First-principles data

Formula  Symmetry  System  Method  Remark  top zone-centre optical mode [cm⁻¹]  lab value
tetragonal TiCdCu2S4  I-42m, No. 121  -2.25% equibiaxial strain in (110)  PET-MAD-S 1.6 (machine-learned potential)  without LO-TO splitting  410  -
MoS2  -  freestanding sheet, isotropic in-plane strain of +1.5%  LDA  without LO-TO splitting  471  -
orthorhombic Ta2O5  Cmmm, No. 65  at 2.5 GPa  PET-MAD-S 1.6 (machine-learned potential)  without LO-TO splitting  840  -
Al2NP  R3m  -  SevenNet-0 (machine-learned potential)  without LO-TO splitting  574  -
trigonal ordered CuIn0.5Ga0.5O2  P-3m1, No. 164  uniaxial strain ∥ [0001]: +1%  MACE-MPA-0+D3(BJ) (machine-learned potential)  without LO-TO splitting  661  -
R8 Si  R-3, No. 148  uniaxial strain ∥ [0001]: +1%  PBEsol  without LO-TO splitting  481  unstrained Si (diamond cubic, Fd-3m): highest zone-centre phonon 520 cm⁻¹ (single crystal, micro-Raman)
monoclinic GeTi2O6  C2, No. 5  -  PBE  without LO-TO splitting  943  -
B2 AlRh  -  -  PBE  without LO-TO splitting  274  -
orthorhombic ordered Ta0.5Nb0.5N  Imm2, No. 44  -  MACE-MPA-0 (machine-learned potential)  without LO-TO splitting  557  -
orthorhombic Cu3Mn  Cmmm, No. 65  -  SevenNet-0 (machine-learned potential)  not the ground state; without LO-TO splitting  260  -
hexagonal InC  P63mc, No. 186  -  PBEsol  without LO-TO splitting  563  -
monoclinic Sc2InBN4  Cm, No. 8  -  PBEsol  without LO-TO splitting  1022  -
TaSiC2  P3m1  -  PET-OMat-S (machine-learned potential)  without LO-TO splitting  777  -
orthorhombic ordered AlP0.25As0.75  Amm2, No. 38  strained +5.4% in shear between [001] and [010]  LDA  without LO-TO splitting  418  -
tetragonal SnCdAs2  I-42d, No. 122  constrained to the CdGeAs2 lattice  PET-OMat-S (machine-learned potential)  without LO-TO splitting  248  -
AgBiCl4  C2/m  -  optB88-vdW  without LO-TO splitting  241  -
monoclinic CoFe6  C2/m, No. 12  -  PET-OMat-S (machine-learned potential)  without LO-TO splitting  300  -
trigonal Hg2CdSeTe2  P3m1, No. 156  strained +5.4% in shear between [1-100] and [11-20]  PET-OMAD-S+D3(BJ) (machine-learned potential)  without LO-TO splitting  168  -
rhombohedral ordered Hg0.5Zn0.5S0.5Se0.5  R3m, No. 160  -  PBEsol  without LO-TO splitting  270  -
cubic ordered Cd0.5Zn0.5In2O4  F-43m, No. 216  -  PBEsol  without LO-TO splitting  615  -
orthorhombic In2B4N3P3  Amm2, No. 38  -  PET-OMAD-S+D3(BJ) (machine-learned potential)  without LO-TO splitting  1382  -
orthorhombic ordered Zr0.5Ti0.5Si  Pmmm, No. 47  -  PET-OMAD-S (machine-learned potential)  without LO-TO splitting  367  -
1T-PtTe2  -  -  LDA  without LO-TO splitting  172  -
rhombohedral TaTiC2  R-3m, No. 166  -  r²SCAN  without LO-TO splitting  732  -
O3-ScNaO2  R-3m, No. 166  -  PBEsol  without LO-TO splitting  528  -
rock-salt HfC  Fm-3m  -  LAK  without LO-TO splitting  409  -
cubic InTi3N4  Pm-3m, No. 221  -  PBE  without LO-TO splitting  619  -
tetragonal Ge2ZrSnO6  P4/mmm, No. 123  -  LDA  without LO-TO splitting  875  -
orthorhombic ordered Al0.75Ga0.25Sb0.5As0.5  Pmm2, No. 25  -  SevenNet-l3i5 (machine-learned potential)  without LO-TO splitting  337  -
Ti3Si3N8  P-6  -  MACE-MPA-0 (machine-learned potential)  without LO-TO splitting  733  -
cubic ZnAu  Pm-3m, No. 221  constrained to the MnZn lattice  MACE-MPA-0 (machine-learned potential)  without LO-TO splitting  209  -
tetragonal NbTeF2  P4/mmm, No. 123  -  PBEsol  without LO-TO splitting  536  -